compound & symmetry & case & method & remark & result & experiment \\
\hline
hexagonal nickel monosulfide & - & - & DFT (PBEsol) & - & volume per atom 12.8 Å³/atom & volume = 13.71 Å³/atom (300 K, diffraction) \\
In$_{3}$P$_{2}$As & Cm & -3% biaxial strain in the (001) plane & DFT (PBEsol) & - & strain-induced change in total energy 18.68 meV per atom; mean in-plane normal stress in the tension-positive convention -3.825 GPa & - \\
TaNb$_{5}$CN$_{5}$ & P3m1 & - & PET-OMAD-S (machine-learned potential) & - & K$_{0}$ 286 GPa & - \\
Li2TiWO6 & P4/mmm & - & r2SCAN meta-GGA & - & ΔE$_{f}$ -2.56 eV atom⁻¹ & - \\
ScYAl$_{2}$O$_{6}$ & I$\bar{4}$2m & - & PBEsol+U & - & m$_{h}$* (harmonic average over directions) 1.042 m_e & - \\
HfSi$_{5}$N$_{8}$ & Pm & - & DFT (PBEsol) & - & m$_{h}$* (harmonic average over directions) 1.187 m_e & - \\
ordered W$_{0.5}$Mo$_{0.5}$S$_{2}$ & Pm & -0.5% biaxial strain in the (001) plane & PBE+D3(BJ) & without LO-TO splitting & top zone-centre optical mode 454 1/cm & - \\
zirconium mononitride & P6$_{3}$/mmc & -1.6% biaxial strain in the (0001) plane & PET-OMAD-S (machine-learned potential) & - & strain-induced change in total energy 9.665 meV per atom; mean in-plane normal stress in the tension-positive convention -8.456 GPa & - \\
MgZnO2 & P-4m2 & +1% biaxial strain in the (001) plane, other dimensions held & PET-MAD-S 1.6 (machine-learned potential) & - & wavenumber of the lowest-lying optical phonon at the Brillouin zone centre (negative if imaginary) 191.5 1/cm & - \\
zincblende cuprous chloride & F$\bar{4}$3m & +1% uniaxial strain along [001] & GW (G0W0 from PBE) & - & theoretical electronic band gap 1.68 eV & unstrained CuCl (F-43m): band gap = 3.39 eV (2 K) \\
Zr$_{2}$Nb$_{3}$N$_{5}$ & R$\bar{3}$m & - & PET-OMAD-S (machine-learned potential) & - & ΔE$_{f}$ -1.49 eV atom⁻¹ & - \\
In$_{2}$GaAlSe$_{6}$ & - & atomically thin sheet, +1.5% biaxial strain in its plane & revPBE+D3(BJ) & - & electron band mass 0.33 m_e & - \\
KHg$_{3}$O$_{2}$ & Pmma & - & SevenNet-0 (machine-learned potential) & doubtful: it includes the strain energy of another functional's geometry & ΔE$_{f}$ -0.21 eV atom⁻¹ & - \\
Ge$_{2}$Sn & P$\bar{3}$m1 & - & LDA (VWN) & - & DOS within ~0.2 eV of E$_{F}$ 0.067 states/eV per atom & - \\
NdAlGe & I4$_{1}$md & -1.2% biaxial strain in the (001) plane & DFT-LDA & - & volume per atom 20.8 Å³/atom & - \\
VTiCN & P4/mmm & - & PET-OMat-S (machine-learned potential) & - & volume per atom 9.4 Å³/atom & - \\